Formula & Space group & System & Method & Result & lab value \\
\hline
MnS2 & Pnnm & - & r2SCAN+rVV10 & cell volume per atom 18.5 Å³/atom & MnS2 (Pa-3): volume 18.76 Å³/atom (diffraction) \\
PCl₆ & I4/m & - & r2SCAN+D4 & net magnetization 0.00 μB/atom & - \\
YTlSe₂ & R-3m & - & DFT-r2SCAN & ρ 6.43 g cm⁻³; E_coh 4.43 eV/atom & YTlSe2 (monoclinic): density 6.34 g/cm³ (X-ray) \\
Cu₂Y₃Ge₂O₄ & I4/mmm & - & r2SCAN+rVV10 & net magnetization 0.00 μB/atom & - \\
Au₃CuI₄ & C2/m & - & r2SCAN+D4 & calculated energy band gap 1.74 eV & - \\
Mo₂FeKO₈ & P-3m1 & gap: HSE06, wavelength: 589, thickness: 500 & r2SCAN+U with independent particles and HSE06's gap, at 589 nm & sub-direct-gap refractive index n(589 nm) 1.99; birefringence at 589 nm (if below the direct band gap) 0.016 & - \\
CaSrLi₂H₆ & Fm-3m & - & DFT-HSE06 & calculated smallest direct band-gap energy Eg,dir 2.49 eV & - \\
SnLiF₃ & R3m & - & DD-r2SCANH with spin-orbit coupling & calculated energy band gap 6.42 eV & - \\
Ba₂MgSi₂O₇ (barium magnesium disilicate) & P-42₁m & - & DFT-r2SCAN & net magnetization 0.00 μB/atom & - \\
Na2CoFeO4 & P2/m & - & DFT-r2SCAN & maximum on-site magnetic moment 3.92 Bohr magnetons; saturation magnetization 0.00 T; energetic preference for ferromagnetism over the lowest-lying alternative ordering -1 meV per magnetic atom & - \\
Fe₃Li₅N₄ & I-42m & - & DFT-r2SCAN & calculated smallest direct band-gap energy Eg,dir 0.73 eV & - \\
CrSbS & P2₁3 & - & DFT-r2SCAN & maximum on-site magnetic moment 2.92 Bohr magnetons; saturation magnetization 0.58 T; energetic preference for ferromagnetism over the lowest-lying alternative ordering 37 meV per magnetic atom & - \\